Simulation summary

compound & symmetry & case & functional & remark & formation enthalpy [eV per atom] & observed \\
\hline
HfTaSi₃Ge & Cm & - & PBEsol & - & -0.45 & - \\
CaZnSi₂O₆ clinopyroxene & - & - & PBE+D3(BJ) & - & -2.75 & - \\
bixbyite diindium trioxide & - & - & PBEsol & - & -1.65 & formation enthalpy -926 kJ/mol, or -1.92 eV/atom (bixbyite) \\
Hf₂ZrCN₂ & C2/m & ordered C2/m structure & PW91 & doubtful: it includes the strain energy of another functional's geometry & -1.58 & - \\
Ag₂NiSn & Pmm2 & - & PBEsol & - & 0.02 & - \\
CrNiTe₂ & R3m & - & PBEsol & doubtful: it includes the strain energy of another functional's geometry & 0.19 & - \\
HfNbTi₂O₈ & Cmm2 & - & PBEsol & - & -3.13 & - \\
TiSnS₄ & Cmmm & - & PET-OMat-S (machine-learned potential) & - & -0.68 & - \\
HfSiN₂O & Cc & - & PBEsol & - & -1.88 & - \\
Pr₂Mn₉Co₃P₇ & Pm & - & PBE & - & -0.68 & - \\
SnZnSeTe & - & 2D form & PET-OMat-S (machine-learned potential) & doubtful: it includes the strain energy of another functional's geometry & -0.31 & - \\
MoRuNi₂ & Pmmm & - & revTPSS & doubtful: it includes the strain energy of another functional's geometry & 0.06 & - \\
La2CuAl & P4/mmm & - & PBE & - & -0.25 & - \\
GaIn₃O₆ & R3 & - & WC & doubtful: it includes the strain energy of another functional's geometry & -1.66 & - \\
Ga₂AlP₃ & C222₁ & - & MACE-MPA-0 (machine-learned potential) & - & -0.50 & - \\
Ga₈Se₇S & Pm & - & LDA & - & -0.59 & - \\
Cs₂N₂O₃S₃ & Pm & - & RPBE & doubtful: it includes the strain energy of another functional's geometry & -0.36 & - \\
Mg₅Zn₂O₇ & C2/m & - & PBEsol & - & -2.37 & - \\
Ta₄FeTe₄Se₄ & F4̄3m & - & r2SCAN & not the ground state & -0.58 & - \\
Sc2Pd2Pb & P4/mbm & - & WC & - & -0.80 & - \\
HfSiO4 & P-4m2 & - & LAK & doubtful: it includes the strain energy of another functional's geometry & -2.86 & HfSiO4 (I41/amd): formation enthalpy -2050 kJ/mol (powder, 298 K, drop solution calorimetry) \\
ScAlN₂ & P3m1 & - & PBEsol & - & -1.57 & - \\
Cu₂ClF & P4/mmm & - & r2SCAN & - & -0.69 & - \\
ZrTiSi₂ & Pmm2 & - & PBE & - & -0.51 & - \\
TaV₃O₈ & Cmmm & - & PBEsol & doubtful: it includes the strain energy of another functional's geometry & -2.65 & - \\
Hf3Nb2O10 & I4/mmm & - & LDA & doubtful: it includes the strain energy of another functional's geometry & -3.46 & - \\
MgNa2SnSe4 & C2/m & - & PBEsol & doubtful: it includes the strain energy of another functional's geometry & -0.90 & - \\
Hf3Mo3C2N4 & P-3m1 & - & vdW-DF-C09 & doubtful: it includes the strain energy of another functional's geometry & -0.78 & - \\
RuCoNi & I4mm & - & PBEsol & - & 0.13 & - \\
GaAl4Sb5 & Imm2 & - & PBEsol & - & -0.11 & - \\
AlCu & Pm3̄m & starting prototype: CsCl & SevenNet-0 (machine-learned potential) & - & -0.19 & AlCu (C2/m): formation enthalpy -9.8 kcal/mol (298 K) \\
Sb₂PAsS₆ & Cm & - & PBE+D3(BJ) & - & -0.26 & - \\